formula & space group & system & theory & remark & result & lab value \\
\hline
CsRbTe & F$\bar{4}$3m & - & r2SCAN & - & theoretical minimum direct band gap 2.519 eV & - \\
Sc$_{2}$SiGeO$_{7}$ & Cm & - & PET-OMat-S (machine-learned potential) & - & atomic volume 12.3 A^3/atom & - \\
IrPdCuGa & F$\bar{4}$3m & 2.5 GPa & optB88-vdW & - & atomic volume 13.9 A^3/atom & - \\
Hf$_{2}$B & R3m & - & r2SCAN & - & ρ 12.51 g/cc; avg. NN distance r$_{NN}$ 2.471 Å; lattice constant a 3.169 Å; c lattice constant 33.68 Å; avg. 1NN shell distance (Hf site) 2.943 Å & - \\
r-BN & R3m & +1.5% biaxial strain in the (0001) plane, other dimensions held & HSE06 & - & theoretical minimum direct band gap 6.004 eV & BN (hexagonal (h-BN), P63/mmc): smallest direct gap = 6.45 eV (film, doped, 300 K, photocurrent excitation spectroscopy) \\
stannite Cu2ZnGeSe4 & I-42m & -1% biaxial strain in the (001) plane & r2SCAN & - & minimum optical phonon frequency ω$_{min}$ at the Γ point (imaginary modes negative) 61.87 1/cm & - \\
TiCoPtAl & I$\bar{4}$m2 & - & SCAN & doubtful: the average over energy may be far from the value at the Fermi level itself, and can even change the other way & DOS within ~0.2 eV of E$_{F}$ 0.310 states/eV per atom & - \\
ScIn$_{2}$YN$_{4}$ & C2/m & - & LDA & doubtful & electron band mass 0.58 mₑ & - \\